Simulation summary

Within GW (G₀W₀@PBEsol), hexagonal InAlO3 (space group P63/mmc) (at a pressure of 1.5 GPa) is found to have a calculated minimum direct band gap of 4.526 eV. monoclinic In4Al2P5As (space group Pm) was studied in PET-OMAD-S (machine-learned potential), where its formation energy per atom equals -0.3 eV per atom. InGaTe3 (space group P63/mmc) was studied in SevenNet-0 (machine-learned potential), where its atomic volume equals 33 Å³/atom. Within revTPSS, tetragonal Ti4Nb3Al9 (space group P4/mmm) is found to have a calculated bandgap energy of 0.0 eV. Within AM05, rhombohedral Hf2VWMn4 (space group R-3m) (remark: doubtful: it includes the strain energy of another functional's geometry) is found to have a formation energy per atom of -0.2 eV per atom. Within PBEsol, In4C3N (space group Pm-3m) is found to have an atomic volume of 13 Å³/atom. Within PBE, rhombohedral YLuAl2O6 (space group R3) is found to have an average electron effective mass of 0.45 m_e. tetragonal Ag2Li4BiSb (space group P4/nmm) (-0.5% uniaxial deformation along [100]) was studied in PET-OMat-S (machine-learned potential), where its strain energy equals 0.073 meV/atom and its longitudinal stress in uniaxial tension (+) or compression (−) equals -0.247 GPa. Within PBE, tetragonal Sr2HfPbO6 (space group P4/mmm) is found to have a formation energy per atom of -2.4 eV per atom. orthorhombic HfTaGeO6 (space group Imm2) (at a pressure of 10 GPa) was studied in PBEsol, where its atomic volume equals 10 Å³/atom. rhombohedral ordered Sn0.25Si0.25Ge0.5 (space group R-3m) was studied in PBE, where its cell length a equals 4.148 Å, its c lattice constant equals 41.65 Å, its crystal density equals 4.688 g cm⁻³, its mean NN distance equals 2.522 Å, its minimum distance from Ge to its nearest neighbors equals 2.444 Å and its first-shell Ge bond distance (max.) equals 2.675 Å. tetragonal Y2PdInGe4 (space group P4/mmm) (at the lattice parameters of Y2PdInSn4) was studied in PBE, where its DOS near EF (about ±0.2 eV) equals 0.585 states/eV per atom. Within PBEsol, trigonal ordered W0.25Mo0.75S0.75Se1.25 (space group P3m1) (biaxial ε∥ = -3.6%, (0001) plane) (remark: doubtful: the gap is so narrow that the bands may be inverted) is found to have an average electron effective mass of 0.51 m_e. Within r2SCAN, Na2HgFeF7 (space group Ima2) is found to have a highest spin moment of any atom of 4.280 μ_B. hexagonal SnReS4 (space group P-6m2) was studied in rVV10, where its crystal density equals 5.759 g cm⁻³, its mean NN distance equals 2.533 Å, its cell length a equals 3.477 Å, its c lattice constant equals 11.93 Å and its average of the 6 shortest interatomic distances from the Re site equals 2.461 Å. monoclinic PbWS2Se2 (space group P2/m) (-0.8% uniaxial deformation along [001]) was studied in rev-vdW-DF2, where its atomic volume equals 23 Å³/atom. trigonal ordered CdSe0.5Te0.5 (space group P3m1) (biaxial ε∥ = -1%, (11-20) plane) was studied in PET-MAD-S 1.6 (machine-learned potential), where its wavenumber of the lowest-lying optical phonon at the Brillouin zone centre (negative if imaginary) equals 27.83 cm⁻¹. Experiment gives unstrained PbV2O6 (Pnma) a band gap of 2.6 eV. Within HSE06, monoclinic PbV2O6 (space group C2/m) (+1.5% (001) biaxial strain, out-of-plane dimension fixed) is found to have a calculated bandgap energy of 3.4 eV. rhombohedral ZrSi5C6 (space group R3) was studied in PET-OMAD-S (machine-learned potential), where its polycrystalline shear modulus in the Voigt-Reuss-Hill approximation equals 118.6 GPa, its Young's modulus E in the Hill approximation equals 295.3 GPa, its c11 equals 363.1 GPa, its c12 equals 150.6 GPa, its c13 equals 92.33 GPa and its c33 equals 348.0 GPa. monoclinic Zr2NbCN2 (space group Cm) (Cm atomic arrangement with 56% mixed pairs) was studied in MACE-MPA-0 (machine-learned potential), where its atomic volume equals 13 Å³/atom. rhombohedral Ti4C3N (space group R-3m) was studied in PBEsol, where its crystal density equals 5.138 g cm⁻³, its mean NN distance equals 2.122 Å, its cell length a equals 3.023 Å, its c lattice constant equals 29.59 Å and its average of the 6 shortest interatomic distances from the Ti site equals 2.137 Å. Within PBE, AuAgO (space group F-43m) is found to have a calculated bandgap energy of 0.0 eV. trigonal ordered Hf0.5Ti0.5SnO4 (space group P3m1) (+0.5% uniaxial deformation along [0001]) was studied in PBE, where its cell length a equals 6.218 Å, its c lattice constant equals 10.25 Å, its crystal density equals 2.863 g cm⁻³, its mean NN distance equals 1.883 Å, its minimum distance from Hf to its nearest neighbors equals 1.924 Å and its first-shell Hf bond distance (max.) equals 1.946 Å. orthorhombic WAg (space group Cmmm) (at a pressure of 7.5 GPa) was studied in rVV10, where its atomic volume equals 16 Å³/atom.